First-principles data

1. Ca8Ni3Pb (Pm, #6): PET-OMat-S (machine-learned potential) bulk modulus B_0 22 GPa
2. In2Al6As7Sb (P3m1): PET-OMat-S (machine-learned potential) bulk modulus B_0 57 GPa
3. Hg2MgTe3 (I4/mmm, #139): MACE-MPA-0 (machine-learned potential) bulk modulus B_0 21 GPa
4. PbSe (I4/mmm): rev-vdW-DF2 bulk modulus B_0 50 GPa; vs experiment: PbSe (rock salt, Fm-3m): bulk modulus 47.9 GPa (298 K, high-pressure neutron powder diffraction)
5. Mg4Mn3S6Se (R3m, #160): SevenNet-0 (machine-learned potential) bulk modulus B_0 52 GPa
6. Hg4S2SeTe (I-42m): Stillinger-Weber (force field) bulk modulus B_0 56 GPa
7. Ga2MnNiRh2Ti2 (P-4m2, #115): r2SCAN bulk modulus B_0 206 GPa
8. NTiV2 (P4/nmm, #129): r2SCAN bulk modulus B_0 227 GPa
9. F6MnTc (Fm-3m, #225), in the ferromagnetic phase: PBEsol bulk modulus B_0 82 GPa
10. Cr4Mo2V3 (P-3m1, #164): PET-OMat-S (machine-learned potential) bulk modulus B_0 224 GPa
11. MoNb3Ru2 (P4/mmm, #123): PBEsol bulk modulus B_0 248 GPa
12. Au4CoS7Sn2 (C2, #5): MACE-MPA-0 (machine-learned potential) (remark: not the ground state) bulk modulus B_0 14 GPa
13. Cs2Ag2ZrSe4 (C222): PBEsol bulk modulus B_0 25 GPa
14. EuCa2Sn4 (Immm): HSE06 bulk modulus B_0 37 GPa
15. Au3Mn2Pt3 (Pmmm, #47): r2SCAN bulk modulus B_0 184 GPa
16. ordered Hg0.75Zn0.25S (Amm2, #38), using the Hg3ZnSe4 cell parameters: PBEsol bulk modulus B_0 31 GPa
17. Al2Co5Ni (I4/mmm): EAM (force field) bulk modulus B_0 129 GPa
18. CCoLa2Pt (P4/mmm, #123): HSE06 bulk modulus B_0 110 GPa
19. NiPtZn10 (Imm2): PET-OMat-S (machine-learned potential) bulk modulus B_0 106 GPa
20. Sc2VPO8 (Amm2): SevenNet-0 (machine-learned potential) bulk modulus B_0 78 GPa
21. γ-TiAl (P4/mmm): HSE06 bulk modulus B_0 122 GPa; vs experiment: TiAl (γ, P4/mmm): bulk modulus 111 GPa
22. Cu9GeHg2 (P4/mmm, #123): HSE06 bulk modulus B_0 115 GPa
23. Co7Fe2Pt3 (C2/m, #12): PBEsol bulk modulus B_0 235 GPa
24. Ag5In4 (I4/mmm): PET-OMAD-S (machine-learned potential) bulk modulus B_0 74 GPa